DFT results

B19 TiAu martensite by LDA => density of states N(E) averaged over approximately EF ± 0.2 eV 1.174 states/eV per atom, Fermi velocity averaged over the Fermi surface 2.759 10⁵ m/s, spin polarization near the Fermi level 2.21 %, max. atomic spin moment ms 0.176 Bohr magnetons [experimental value: ordered moment 0.15 μB (orthorhombic Pmma, for Ti, neutron diffraction)]
YZnPS [R3̄m] by DD-RSH-CAM => computed Eg 1.95 eV
TiSnPtS₆ (titanium tin platinum sulfide) [R3], under biaxial strain of +2.4% in the (0001) plane by r²SCAN+D3(BJ) => cell parameter a 6.271 angstrom, c-axis lattice parameter 16.83 angstrom, theoretical density 4.814 g/cm³, mean distance to the closest neighbouring atom 2.421 angstrom, shortest center-to-vertex distance in the S coordination polyhedron 2.398 angstrom, perpendicular strain ε⊥ along the (0001) normal -2.560 %
intermetallic W₃Rh [Pm3̄n] by AM05 => atomic volume 15.0 Å³ per atom
intermetallic V₁₀CoNi [C2/m] by r2SCAN => density of states N(E) averaged over approximately EF ± 0.4 eV 1.141 states/eV per atom, highest zone-center phonon frequency of the computed cell 312.4 cm⁻¹
ZrSi₂O₆ [C2/m] by r2SCAN => lowest Γ-point phonon frequency excluding acoustic modes (imaginary reported as negative) 121.3 cm⁻¹, orientationally averaged electronic relative permittivity εr,∞ 3.779, long-wavelength index of refraction (isotropic average) 1.944
CdSiN₂ [I4̄2d] by PBEsol => atomic volume 11.8 Å³ per atom
intermetallic Ni₄AuSn₃ [P4/mmm] by r2SCAN => theoretical density 10.93 g/cm³, mean distance to the closest neighbouring atom 2.668 angstrom, cell parameter a 4.406 angstrom, c-axis lattice parameter 6.164 angstrom, d_avg (Sn site to first-shell neighbours) 2.735 angstrom
CaO₃ (calcium oxide) [Aea2] by r2SCAN => formation energy per atom -1.54 eV/atom
K₂LiAgThO₄ [Cm] by HSE06 => computed min. direct gap 4.227 eV
VSi₂ (vanadium silicide) [Fddd], under biaxial strain of -0.5% in the (100) plane by SevenNet-l3i5 (machine-learned potential) => lowest Γ-point phonon frequency excluding acoustic modes (imaginary reported as negative) 158.3 cm⁻¹
Mg3Y2Hf [P4/mmm] by r2SCAN => formation energy per atom 0.01 eV/atom
intermetallic Mo₈Pd [I4/mmm] by PET-MAD-S 1.6 (machine-learned potential) => formation energy per atom 0.06 eV/atom
FrRbSe4 [C2/m] by HSE12s (remark: doubtful: it relaxed to a cell whose proportions differ from the given one's by over 8%) => atomic volume 35.8 Å³ per atom
Al₅P₃Bi₂ [R3m] by r²SCAN+D4 => density of states N(E) averaged over approximately EF ± 0.2 eV 0.071 states/eV per atom
intermetallic VAu₇ [Fm3̄m] by PBEsol+DMFT => largest persistent d-electron local moment in the paramagnet 3.359 Bohr magnetons, max. d-shell μ_inst 3.503 Bohr magnetons
Y₂SiMoO₈ [I4̄], constrained to the Y₂GeMoO₈ lattice by AM05 => computed min. direct gap 2.430 eV
ZrPd5Ga [P4/mmm] by SevenNet-0 (machine-learned potential) => GH 38.57 GPa, isotropic Young's modulus in the Voigt–Reuss–Hill (VRH) scheme 106.7 GPa, elastic modulus C11 190.6 GPa, elastic modulus C12 136.8 GPa, elastic modulus C13 131.6 GPa, elastic modulus C33 188.9 GPa
Mg2KGaS4 [I-42m] by PET-MAD-S 1.6 (machine-learned potential) => atomic volume 23.4 Å³ per atom
InGaAlBP₄ [I4̄] by HISS+SOC (remark: doubtful: it includes the strain energy of another functional's geometry) => enthalpy of mixing ΔH_mix from the I4̄2m end members Ga₂AlBP₄ and In₂AlBP₄ 5.663 meV/atom
NbRu2Cu [P4/mmm] by LDA => density of states N(E) averaged over approximately EF ± 0.2 eV 1.036 states/eV per atom, Fermi velocity averaged over the Fermi surface 3.110 10⁵ m/s
ZnV₂O₆ (zinc vanadium oxide) [Amm2] by HSE06 => computed Eg 3.40 eV [experimental value: ZnV2O6 (C2/m): band gap 2.09 eV (powder, diffuse reflectance)]
Ti4ZnInC2 [P-6m2] by PET-OMAD-S (machine-learned potential) => formation energy per atom -0.69 eV/atom
InGaAl₄N₆ (indium gallium aluminum nitride) [P3m1] by GW (G0W0@r²SCAN) => computed min. direct gap 2.749 eV